Task: estimate the r2SCAN result for LaNaTe₂ in R3̄m.
Answer: volume 34.8 Å3/atom

Q: What does MACE-MPA-0 (machine-learned potential) give for Cu₂LiNaO₂ in Immm?
A: The volume is 14.1 Å3/atom.

Task: estimate the RPBE result for the TiHfN (010) surface in Cmmm (11.2-Å-thick slab).
Answer: vacuum work function 3.42 eV

Task: estimate the vdW-DF result for a freestanding sheet of SnTiS₄ in P2/m (layer number N = 1).
Answer: valence band maximum below the vacuum level 6.52 eV

Q: What does r2SCAN give for Cd2MgZnS3Te in Pm?
A: The highest phonon frequency at q = 0 for the cell used in the calculation is 327.5 cm^-1 and the energy of mixing ΔE_mix (reference states: Cd₂Zn₂S₃Te and Cd₂Mg₂S₃Te, both in space group Pm) is -22.35 meV atom⁻¹.

Q: What does PET-OMat-S+D3(BJ) (machine-learned potential) give for a neutral Lu vacancy in CuLuSrS₃ in Cmcm (36 atoms per supercell, pure elements as reference)?
A: The defect formation enthalpy ΔHf is 7.71 eV.

Task: estimate the r2SCAN result for the Sn₃CGe₂ (112̄0) surface in P3m1 (4.1-Å-thick slab).
Answer: valence band maximum below the vacuum level 4.70 eV

Task: estimate the GFN1-xTB (tight binding) result for Fe on the Pt site in Pt₃TeSe₅ in P31m (substitution level 1/9).
Answer: near-Fermi-level density of states (DOS, window half-width ≈ 0.4 eV) 0.374 states/eV per atom

Q: What does PBEsol give for the Ba₂N (112̄0) surface in R3̄m (4.0-Å-thick slab)?
A: The computed band gap Eg is 0.00 eV.
Experimentally, bulk Ba2N (R-3m) has a band gap of 0 eV (metallic, no gap).

Q: What does r2SCAN give for the ZnMgO₂ (112̄0) surface in R3m (4.8-Å-thick slab)?
A: The valence band maximum below the vacuum level is 5.58 eV.

Task: estimate the PET-OMat-S (machine-learned potential) result for a freestanding sheet of ReVSe₃S.
Answer: mixing energy relative to isostructural VReS₄ and VReSe₄ sheets 2.869 meV atom⁻¹

Q: What does HSE06@PBE give for the (11-20) surface of NaBiS2 in R-3m (8.1 Å film)?
A: The EA is 2.69 eV.

Q: What does LDA give for Cl on the O site (site 1 of 2) in ZrBaO₃ in I4/mcm (substitution level 1/18) (remark: doubtful: it includes the strain energy of another functional's geometry)?
A: The substitution energy E_sub is 4.26 eV.

Q: What does PBE give for GeSi₅ in Imm2?
A: The computed largest gap near EF is 0.659 eV and the computed ε(lowest unoccupied) − ε(highest occupied) is 0.659 eV.

Task: estimate the PBEsol result for a neutral native N interstitial in MnCa₆N₅ in P6₃/mcm (simulation box of 24 atoms).
Answer: computed largest gap near EF 0.459 eV and computed ε(lowest unoccupied) − ε(highest occupied) 0.000 eV

Q: What does PBE give for SnHf₃Y₄O₁₄ in R3̄m?
A: The ΔHf is -3.32 eV per atom.

Task: estimate the PBE+D3 result for the (111) surface of Al3Ag in Pm-3m (11.6 Å film).
Answer: near-Fermi-level density of states (DOS, window half-width ≈ 0.2 eV) 0.424 states/eV per atom

Task: estimate the PBE result for Zn₅MgO₆ in Cm.
Answer: ΔHf -1.62 eV per atom

Q: What does HSE06 give for a freestanding sheet of AgP₂BiSe₆?
A: The computed largest gap near EF is 2.446 eV and the computed ε(lowest unoccupied) − ε(highest occupied) is 2.446 eV.

Task: estimate the PBEsol result for a neutral O vacancy (next to 2 Zr) in ZrHfO₄ in P4̄m2 (simulation box of 24 atoms).
Answer: computed largest gap near EF 2.827 eV and computed ε(lowest unoccupied) − ε(highest occupied) 1.067 eV

Q: What does PBEsol give for Ge on the Si site in ZnHgSiSe₄ in I4̄ (substitution level 1/5)?
A: The a-axis length is 5.446 Å, the cell parameter along the c axis is 11.51 Å, the ⟨d⟩ from the doped site to its 4 NNs is 2.392 Å and the atomic volume change ΔΩ/Ω0 is 0.466 %.

Q: What does r²SCANh give for AlGaN₂ in R3m?
A: The computed largest gap near EF is 3.955 eV and the computed ε(lowest unoccupied) − ε(highest occupied) is 3.955 eV.

Q: What does LDA give for Fe on the Ti site (site 1 of 4) in Ti₄Hf₂C₃N₃ in Cm (dopant: Fe, 25%)?
A: The near-Fermi-level density of states (DOS, window half-width ≈ 0.4 eV) is 0.382 states/eV per atom.

Q: What does PBE give for the trirutile Ta₂MgO₆ (100) surface (4.8-Å-thick slab)?
A: The valence band maximum below the vacuum level is 8.05 eV.

Q: What does r2SCAN give for a neutral Ba vacancy in Ba2ZrTiO6 in Fm-3m (40-atom cell)?
A: The average outward movement of the atoms coordinating the defect site is 0.072 Å and the largest displacement of a host atom is 0.075 Å.

Q: What does PET-OMat-S (machine-learned potential) give for a neutral N vacancy (site 2 of 4) in Ge₃Si₃N₈ in C2 (28 atoms per supercell, pure elements as reference)?
A: The defect formation enthalpy ΔHf is 2.85 eV.

Task: estimate the PBE+D3(BJ) result for a freestanding sheet of GaInS₂ in R3m (layer count 2).
Answer: cleavage energy 0.30 J/m2

Task: estimate the PET-OMAD-S (machine-learned potential) result for Sn4GeC3 in P-43m.
Answer: compression modulus 99 GPa

Q: What does PBE+D3(BJ) give for BiSbSeSTe in P2/m?
A: The ΔHf is -0.26 eV per atom.

Task: estimate the optB86b-vdW result for the NiSi (100) surface in Pmmn (17.7-Å-thick slab).
Answer: near-Fermi-level density of states (DOS, window half-width ≈ 0.2 eV) 0.309 states/eV per atom

Task: estimate the r2SCAN result for the Fe (111) surface in Fm3̄m (7.9-Å-thick slab) (remark: doubtful).
Answer: near-Fermi-level density of states (DOS, window half-width ≈ 0.2 eV) 2.276 states/eV per atom

Task: estimate the revPBE result for P on the B site in α-WB (dopant: P, 25%).
Answer: near-Fermi-level density of states (DOS, window half-width ≈ 0.4 eV) 0.438 states/eV per atom